sphalerite zinc telluride, pressure: 1 GPa by GGA-PBEsol => shear modulus (Hill average) 24.27 GPa, Young's modulus (Hill average) 63.70 GPa, elastic constant C11 77.36 GPa, elastic constant C12 46.25 GPa, elastic constant C44 32.70 GPa; vs experiment: ZnTe (B3, F-43m) at ambient pressure: C44 31.3 GPa (single crystal, 295 K); ZnTe (F-43m) at ambient pressure: shear modulus 23.5 GPa; ZnTe (cubic, F-43m) at ambient pressure: C11 71.34 GPa (single crystal, 298 K), C12 40.78 GPa (single crystal, 298 K, constant E); ZnTe (zincblende, F-43m) at ambient pressure: Young's modulus 64 GPa (isotropic polycrystal average)
Al3AsSb2 in P3m1, -1.5% uniaxial strain along [0001] by LAK => volume 28.0 Å³/atom
NaNCO in R3m, at 8 GPa by GGA-PBEsol => volume 11.6 Å³/atom; vs experiment: NaNCO (R3m) at ambient pressure: volume 13.93 Å³/atom (diffraction)
c-boron monoarsenide, +1.5% biaxial strain parallel to (001) by GGA-PBEsol => shear modulus (Hill average) 124.6 GPa, Young's modulus (Hill average) 282.3 GPa, energy relative to the unstrained cell 5.700 meV/atom, mean in-plane stress, positive in tension 4.430 GPa, Poisson's ratio (Hill average) 0.133; vs experiment: unstrained BAs (cubic, F-43m): Young's modulus 388 GPa (single crystal), Poisson's ratio 0.22; unstrained BAs (zincblende, F-43m): shear modulus 128 GPa (single crystal, averaged)
cubic aluminium antimonide, uniaxial [110] strain of -1.5% by GGA-PBE => calculated smallest direct gap 1.220 eV; vs experiment: unstrained AlSb (zincblende, F-43m): smallest direct gap 2.3 eV (0 K, at zone centre)
AlB2-type ScB2 in P6/mmm by GGA-PBEsol => lattice constant a 3.129 Å, lattice constant c 3.487 Å, density 3.739 g/cm³, mean distance to the nearest neighbour 2.041 Å, shortest distance from B to its first shell of neighbours 1.806 Å, longest distance from B to its first shell of neighbours 1.806 Å; vs experiment: a = 3.148 Å (AlB2 type, X-ray powder diffraction), density 3.642 g/cm³ (AlB2 type)
defect chalcopyrite ZnGa2Se4 in I-4 by GGA-PBEsol (remark: without LO-TO splitting) => highest zone-center phonon frequency 254 cm-1; vs experiment: highest zone-centre phonon 259 cm⁻¹ (room-temperature Raman)
ordered Hg0.5Cd0.5S in P3m1 by PET-MAD-S 1.6 (machine-learned potential) => shear modulus (Hill average) 13.64 GPa, Young's modulus (Hill average) 37.93 GPa, elastic constant C11 77.88 GPa, elastic constant C12 51.83 GPa, elastic constant C13 42.34 GPa, elastic constant C33 87.97 GPa
ordered SrTe0.25S0.75 in Pm-3m by GGA-PBEsol => formation energy -1.99 eV/atom
zinc-blende GaAs in F-43m, at 1 GPa by GFN1-xTB (tight binding) => volume 23.7 Å³/atom; vs experiment: GaAs (F-43m) at ambient pressure: volume 22.59 Å³/atom (diffraction)
Cu3Au-type Pt3Sn by r²SCAN => lattice constant a 4.025 Å, density 17.93 g/cm³, mean distance to the nearest neighbour 2.846 Å, shortest distance from Sn to its first shell of neighbours 2.846 Å, longest distance from Sn to its first shell of neighbours 2.846 Å; vs experiment: a = 3.993 Å (ordered Cu3Au type)
cubic perovskite CsCdF3 in Pm-3m, +1% biaxial strain in the (001) plane by r²SCAN => volume 18.3 Å³/atom
WC-type molybdenum monophosphide by r²SCAN => lowest optical phonon at the zone centre (negative if imaginary) 398.9 cm⁻¹
Ir2P (diiridium phosphide) in Fm-3m by GGA-PBEsol => phonon-limited resistivity at 300 K 4.3 μΩ cm
α-germanium monotelluride in R3m, +1.6% biaxial strain parallel to (0001) by r²SCAN => hole mass (harmonic mean over directions) 0.204 m_e, energy relative to the unstrained cell 3.889 meV/atom, mean in-plane stress, positive in tension 1.449 GPa; vs experiment: GeTe (R3m): hole mass 0.3 m_e (2e+20 carriers per cm³, density-of-states)
ordered Na0.25Li1.75Se in P-43m by PET-OMat-S (machine-learned potential) => transverse speed of sound in a polycrystal 2.775 km/s, elastic Debye temperature 341.4 K
Ta2NbCN2 in Amm2 by GGA-PBEsol => lattice constant a 2.904 Å, lattice constant b 9.145 Å, lattice constant c 5.173 Å, density 11.96 g/cm³, mean distance to the nearest neighbour 2.090 Å
B2 RuAl in Pm-3m by GGA-PBEsol => bulk modulus 221 GPa; vs experiment: bulk modulus 208 GPa (polycrystal, experimental column of Table 8)
NaCl-type calcium monoselenide by GGA-PBE => volume 26.4 Å³/atom
VPdSi in P4/nmm, on the lattice of TiPdSi by GGA-PBEsol => resistivity times mean free path, ρλ (along c) 27.86 10⁻¹⁶ Ω m²
In2AlPSb2 in I-4m2 by rSCAN => hole mass (harmonic mean over directions) 0.125 m_e
TiAgCuAl in P4mm by GGA-PBEsol (remark: without LO-TO splitting) => highest zone-center phonon frequency 310 cm-1
3C-carborundum, +3% biaxial strain parallel to (110) by revPBE+D3 => hole mass (harmonic mean over directions) 0.504 m_e, energy relative to the unstrained cell 31.76 meV/atom, mean in-plane stress, positive in tension 15.24 GPa; vs experiment: unstrained SiC (3C, F-43m): hole mass 0.45 m_e
MgCu2-type SrAl2 in Fd-3m by LDA => density of states within about 0.2 eV of the Fermi level 0.508 states/eV per atom